DFT results

Within DFT (PBEsol), trigonal tellurium (space group P3221) (+1.6% uniaxial deformation along [1-100], cell otherwise fixed) (remark: without LO-TO splitting) is found to have an ω_max(Γ) of 127 cm^-1. In the lab, unstrained Te (P3221) shows a highest zone-centre phonon of 141 cm⁻¹ (Raman at room temperature).
Within PET-OMat-S (machine-learned potential), In3GaAl2N6 (space group P3m1) (remark: without LO-TO splitting) is found to have an ω_max(Γ) of 746 cm^-1.